Calculated properties

Q: What does r²SCAN+D3(BJ) give for cubic CuBC4N4 (copper(I) tetracyanoborate) (P-43m)?
A: The static relative permittivity is 3.

Task: estimate the PET-OMAD-S (machine-learned potential) result for orthorhombic As2Nb5P4Ta (Imm2).
Answer: formation energy per atom -1.0 eV/atom

Task: estimate the r²SCAN result for orthorhombic AlRh2Sc (Immm).
Answer: density of states within about 0.4 eV of the Fermi energy 0.203 states/eV per atom and ω_max(Γ) of the simulation cell 339.2 cm⁻¹

Task: estimate the r²SCAN+D4 result for ZnAsSe2S (P-1).
Answer: mean atomic volume 23 Å³/atom

Task: estimate the r²SCAN result for orthorhombic BeCdHgTe3 (Imm2) (remark: without LO-TO splitting).
Answer: highest optical phonon frequency at Γ 422 cm⁻¹

Task: estimate the PBEsol result for tetragonal AlCaLa2 (P4mm).
Answer: C33 31.76 GPa, C44 28.38 GPa, ħω_p (directional average) 3.235 eV, Drude ħω_p (ab-plane component) 3.478 eV, c-axis Drude plasma frequency 2.683 eV and ρ × λ (directional average) 17.15 10⁻¹⁶ Ω m²

Q: What does PBEsol give for tetragonal PbS3Ti (P4mm)?
A: The mean atomic volume is 23 Å³/atom.

Task: estimate the AK13 result for RbKCdO2 (I4mm).
Answer: average electron effective mass 1.55 m_0

Q: What does mTASK give for Ni6Ge2Si (P-62m) (+2% biaxial strain in the (0001) plane)?
A: The density of states within about 0.2 eV of the Fermi energy is 0.326 states/eV per atom.

Q: What does HSE12 give for tetragonal CLu8Si5 (I-4)?
A: The calculated band gap is 0.0 eV.

Task: estimate the HSE06+BSE result for tetragonal Ba2O6ScTa (P4/mmm).
Answer: n at 589 nm including e–h interaction 2.295

Task: estimate the LDA result for Rb4SeTe (R-3m).
Answer: mean atomic volume 43 Å³/atom

Q: What does r²SCAN give for monoclinic InPdSr (C2/m)?
A: The formation energy per atom is -0.7 eV/atom.

Q: What does PBEsol give for cubic Ba2MnO6Te (Fm-3m) (remark: not the ground state)?
A: The largest local magnetic moment (spin contribution) is 4.110 Bohr magnetons.
When Ba2MnO6Te (Fm-3m) is measured, the ordered moment is 4.34 μB (for Mn, 2.1 K, neutron powder diffraction).

Q: What does PBEsol give for monoclinic Hf2S2Se4Zr (Cm)?
A: The average electron effective mass is 0.46 m_0.

Q: What does PET-OMat-S (machine-learned potential) give for tetragonal Al2AuNb (P4/mmm) (+2% equibiaxial strain in (100)) (remark: without LO-TO splitting)?
A: The highest optical phonon frequency at Γ is 308 cm⁻¹.

Q: What does PET-MAD-S 1.6 (machine-learned potential) give for rhombohedral Mo2N3V (R32)?
A: The C44 is 132.1 GPa, the ν_VRH is 0.266, the longitudinal wave velocity of the polycrystalline aggregate is 7.511 km s⁻¹, the polycrystalline transverse sound velocity is 4.240 km s⁻¹ and the elastic Debye temperature θD is 660.9 K.

Task: estimate the rVV10 result for trigonal SSeTe2Zr2 (P3m1).
Answer: formation energy per atom -1.0 eV/atom

Q: What does HISS give for orthorhombic Be4SeTe3 (Amm2) (remark: without LO-TO splitting)?
A: The highest optical phonon frequency at Γ is 543 cm⁻¹.

Q: What does r²SCAN give for orthorhombic FeV2 (Fddd)?
A: The density of states within about 0.2 eV of the Fermi energy is 0.775 states/eV per atom, the Voigt–Reuss–Hill shear modulus is 77.16 GPa, the E_VRH is 207.8 GPa, the ν_VRH is 0.347, the longitudinal wave velocity of the polycrystalline aggregate is 6.770 km s⁻¹ and the polycrystalline transverse sound velocity is 3.280 km s⁻¹.

Task: estimate the PET-OMat-S (machine-learned potential) result for tetragonal GaMoTi2 (P4/mmm).
Answer: Voigt–Reuss–Hill shear modulus 57.76 GPa, E_VRH 151.6 GPa, C11 220.2 GPa, C12 113.1 GPa, C13 91.05 GPa and C33 191.3 GPa

Q: What does HSE12s give for trigonal AlAsIn3Sb3 (P3m1)?
A: The mean atomic volume is 32 Å³/atom.

Q: What does MACE-MPA-0+D3(BJ) (machine-learned potential) give for CsZnP (P-6m2)?
A: The formation energy per atom is -0.4 eV/atom.

Task: estimate the r²SCAN result for cubic AgCs2F6Rh (Fm-3m) (lattice fixed to that of Cs2KRhF6).
Answer: mean nearest-neighbor separation 2.306 Å and ⟨d⟩ from the Ag site to its 6 NNs 2.514 Å